Computed values

| crystal | space group | system | theory | result | experiment |
|---|---|---|---|---|---|
| bismuth tribromide | C2/m, no. 12 | - | HSE06 | calculated least direct gap 3.50 eV | - |
| As2Te11Cl4 | C2, no. 5 | - | HSE06 | calculated band gap 1.17 eV | - |
| rhombohedral lithium iron(III) phosphate | - | - | r²SCAN+U | density 3.07 g/cm³; energy above competing phases 6 meV/atom | - |
| CsY2Au2 intermetallic | I4/mmm, no. 139 | - | PBE | formation energy -0.33 eV per atom | - |
| Cs2CdSn intermetallic | Cmcm, no. 63 | NSP calculation | r2SCAN | density 4.41 g/cm³; cohesive energy 1.72 eV/atom | - |
| Ca3SiH2 | Pnma, no. 62 | - | r2SCAN | volume 20.2 Å³ per atom | - |
| Sr3(BO3)P | P63/mmc | - | r2SCAN | net magnetic moment 0.00 μB per atom | - |
| tungsten sulfoselenide | P-3m1, no. 164 | - | r²SCAN+rVV10 | formation energy -0.75 eV per atom | - |
| perovskite NdNiO3 | Pnma, no. 62 | - | r²SCAN+U | formation energy -2.44 eV per atom | - |
| potassium zinc hydride (K3ZnH5) | I4/mcm, no. 140 | - | r2SCAN | Bader charge of H -0.60 e | - |
| beta-cristobalite AlPO4 | F-43m | - | r2SCAN | volume 17.5 Å³ per atom | AlPO4 (P3121): volume 12.86 Å³/atom (diffraction) |
| cadmium(II) iodide | P42/nmc, no. 137 | - | PBE | volume 48.4 Å³ per atom | CdI2 (P3m1): volume 35.45 Å³/atom (diffraction) |